Calculated properties

Compound & Space group & Case & Method & Remark & Result & lab value \\
\hline
InGaAl2N4 & Pm, monoclinic & +2% biaxial strain in the (001) plane & PET-OMat-S (machine-learned potential) & - & V/N 12.5 Å³/atom & - \\
MgZnSi$_2$O$_6$ & Cm & (100)-plane biaxial strain: +1% & PBE0@PBE & - & calculated lowest direct bandgap 6.341 eV & - \\
Ge$_2$SbS$_2$I$_3$ & Cmcm & P = 2 GPa & rev-vdW-DF2 & - & CBM effective mass 0.21 m₀ & - \\
CdPbTe$_2$ & P4/mmm & P = 4 GPa & WC & - & calculated bandgap 0.00 eV & - \\
Ge5SiN8 & R-3m & -3% biaxial strain in the (0001) plane & PBE & - & ⟨σ$_∥$⟩ (tension positive) -20.59 GPa & - \\
sinoite (disilicon dinitride oxide) & - & (001)-plane biaxial strain: -2% & HSE06@PBE & - & calculated bandgap 6.84 eV & - \\
GaAlN2 & P3m1 & +3% biaxial strain in the (0001) plane & GLLB-SC & - & calculated bandgap 3.93 eV & - \\
Hf$_2$GeSiO$_8$ & I-4 & - & LDA & doubtful & harmonic mean of the directional hole effective masses 1.443 m₀ & - \\
CsCl-type iron monoaluminide & - & [001] axis strained uniaxially by +1% & LDA & - & density of states within about 0.2 eV of the Fermi energy 1.098 states/eV per atom; mean magnitude of the group velocity on the Fermi surface 3.181 10⁵ m/s; spin polarization near E$_F$ -65.38 %; maximum local spin moment 0.692 μ_B & unstrained FeAl (Pm-3m): ordered moment 0 μB (for Fe) \\
Ca2CuSbO4 & P4/mmm & - & PBE & - & density of states within about 0.2 eV of the Fermi energy 0.221 states/eV per atom & - \\
alpha-Sr3P2O8 & R-3m & +2% uniaxial strain along [11-20] & PBE0@PBE & - & calculated bandgap 8.15 eV & - \\
TiZn$_2$ & Fd-3m & - & MACE-MPA-0 (machine-learned potential) & - & ΔH$_f$ -0.19 eV atom⁻¹ & - \\
trisodium phosphate & I-42m & - & r²SCAN & - & lowest optical-branch frequency at the BZ center (negative for an imaginary mode) 130.1 cm⁻¹ & - \\
LiAgF$_2$ & P6$_3$/mmc & - & PBEsol & - & V/N 10.7 Å³/atom & - \\
InNbC$_2$ & P6$_3$mc & (11-20)-plane biaxial strain: +1.2% & PET-OMat-S (machine-learned potential) & - & strain energy 2.923 meV/atom; ⟨σ$_∥$⟩ (tension positive) 2.442 GPa & - \\
ScSbSeTe$_2$ & - & sheet & WC & doubtful & E$_{vac}$ − E$_{CBM}$ 5.01 eV & - \\
V2Sn2S7Se & P3m1 & +1% uniaxial strain along [11-20] & PBE+D3(BJ) & - & a-axis length 3.499 angstrom; lattice parameter c 22.51 angstrom; D$_{calc}$ 4.447 g cm⁻³; average nearest-neighbour interatomic distance 2.467 angstrom; min. Sn–1NN distance 2.535 angstrom; d$_{max}$ from Sn to its first coordination shell 2.545 angstrom & - \\
Ga$_2$AlBP$_4$ & P3m1 & - & r²SCAN & doubtful: it includes the strain energy of another functional's geometry & ΔH$_f$ -0.36 eV atom⁻¹ & - \\
GaAl$_2$PAs$_2$ & P3m1 & [0001] axis strained uniaxially by +0.75% & PBEsol+D3 & - & V/N 21.9 Å³/atom & - \\
B1 magnesium sulfide & - & P = 10 GPa & PBE & - & a-axis length 5.040 angstrom; D$_{calc}$ 2.925 g cm⁻³; average nearest-neighbour interatomic distance 2.520 angstrom; min. Mg–1NN distance 2.520 angstrom; d$_{max}$ from Mg to its first coordination shell 2.520 angstrom; dilatation ΔV/V -10.18 % & MgS (Fm-3m) at ambient pressure: a = 5.203 Å (powder, X-ray diffraction); MgS (cubic, Fm-3m) at ambient pressure: density 2.68 g/cm³ (298 K) \\
AuInO$_3$ & C2/c & - & PBE & - & a-axis length 4.104 angstrom; b 10.92 angstrom; lattice parameter c 6.679 angstrom; D$_{calc}$ 8.370 g cm⁻³; β angle of the conventional unit cell 107.5 deg; min. In–1NN distance 2.173 angstrom & - \\
Cr1 Mo2 N4 V1 & P-3m1, trigonal & -2.4% biaxial strain in the (0001) plane & SevenNet-0 (machine-learned potential) & - & strain energy 27.36 meV/atom; ⟨σ$_∥$⟩ (tension positive) -20.61 GPa & - \\
ordered Hf$_{0.75}$Zr$_{0.25}$O$_2$ & C2/m & (001)-plane biaxial strain: -3%, cell clamped out of plane & LDA & - & CBM effective mass 0.62 m₀ & - \\
Li$_2$NiHfS$_4$ & P2/m & - & PBE & - & V/N 17.2 Å³/atom & - \\
Bi4 Cr1 Mo1 & C2, monoclinic & +3% uniaxial strain along [001], other dimensions held & PBEsol & - & net magnetization 0.00 μB per atom & - \\
ordered Na$_{0.25}$Rb$_{0.75}$H & Pmmm & [010] axis strained uniaxially by +0.5% & CHGNet 0.3.0 (machine-learned potential) & - & V/N 23.6 Å³/atom & - \\
cubic K3Bi & Fm-3m & +2% uniaxial strain along [110] & LDA & - & V/N 36.0 Å³/atom & unstrained K3Bi (P63/mmc): volume 45.17 Å³/atom (diffraction) \\
SrTi$_2$HfO$_6$ & R32 & - & r²SCAN & - & net magnetization 0.19 μB per atom & - \\
YGa$_2$N$_3$ & C2/c & - & HSEsol & - & calculated bandgap 2.73 eV & - \\
AlCoPtNi & Pmmm & +2% [001] uniaxial strain, lateral dimensions fixed & PBEsol & - & density of states within about 0.2 eV of the Fermi energy 1.036 states/eV per atom; mean magnitude of the group velocity on the Fermi surface 2.242 10⁵ m/s; spin polarization near E$_F$ -68.13 %; maximum local spin moment 1.320 μ_B; strain energy 3.734 meV/atom; σ (uniaxial, tension positive) 4.942 GPa & - \\
WPtSi & Pnma & - & PET-OMAD-S (machine-learned potential) & - & V/N 14.3 Å³/atom & - \\
h-boron nitride & - & (0001)-plane biaxial strain: -2% & HSE06@PBE & - & calculated bandgap 5.00 eV & unstrained BN (hexagonal, P63/mmc): band gap 5.8 eV (298 K) \\